Calculated properties

Task: estimate the DFT-r2SCAN result for BeZn3Te4 (I-42m) (+2% biaxial strain in the (001) plane).
Answer: calculated lowest direct band-gap energy E_dir 2.127 eV

Q: What does DFT-HSE06 give for monoclinic ordered Sr0.5Ca0.5O2 (No. 5) (-1.5% biaxial strain in the (001) plane)?
A: The calculated lowest direct band-gap energy E_dir is 5.622 eV, the strain energy is 3.281 meV per atom and the avg. in-plane stress (+ = tension) is -2.320 GPa.

Task: estimate the AM05 result for trigonal CsGeSbI6 (No. 149).
Answer: calculated lowest direct band-gap energy E_dir 2.416 eV

Task: estimate the DFT-HSE06 result for orthorhombic GaAl2N3 (No. 71).
Answer: calculated lowest direct band-gap energy E_dir 4.276 eV
In the lab, GaAl2N3 (alloy, P63mc) shows a band gap of 4.87 eV (film, optical transmittance and reflectance).